- MoW (Cmm2): SCAN calculated band-gap energy 0.00 eV
- GaAl3N4 (P-43m), at 4 GPa: HSE06@PBE calculated band-gap energy 4.71 eV; vs expt.: GaAl3N4 (alloy, P63mc): band gap = 5.2 eV (film, doped, 295 K, photoluminescence)
- ordered MoSe$_{1.5}$Te$_{0.5}$ (P3m1), P3m1 configuration, 6% heteroatomic pairs: PBE+D3(BJ) calculated band-gap energy 0.56 eV; vs expt.: MoSe1.5Te0.5 (alloy, P63/mmc): optical gap = 1.42 eV (1 layer, photoluminescence peak)
- PtSn$_{3}$S$_{6}$Se$_{2}$ (Cm), pressurized to 2 GPa: PBEsol calculated band-gap energy 0.60 eV
- TaGe (I-4m2): LDA calculated band-gap energy 0.00 eV
- AlTaO4 (C2/m), -1% biaxial strain in the (001) plane: HSE06@PBE calculated band-gap energy 6.03 eV
- RbCdF$_{3}$ (rubidium trifluorocadmate) (Pm$\bar{3}$m), -0.75% isotropic strain within the (110) plane: HSE06@PBE calculated band-gap energy 5.07 eV
- Ag$_{7}$Li (Fm$\bar{3}$m), using the LiPd$_{7}$ cell parameters: RPBE calculated band-gap energy 0.00 eV
- Ta$_{2}$LiNaO$_{6}$ (Fm$\bar{3}$m), pressurized to 2.5 GPa: LDA calculated band-gap energy 2.23 eV
- ZnCoTe$_{2}$ (R3m), uniaxially strained by +1.5% along [1$\bar{1}$00]: PBEsol calculated band-gap energy 0.00 eV
- SnHfO$_{4}$ (Cmmm), +1.6% isotropic strain within the (010) plane: HSE06@PBE calculated band-gap energy 3.85 eV
- BiS$_{2}$ (bismuth disulfide) (C2/m): HSE06@PBE calculated band-gap energy 1.58 eV; vs expt.: optical gap = 1.1 eV (at an unstated temperature, by UV-Vis-NIR spectroscopy)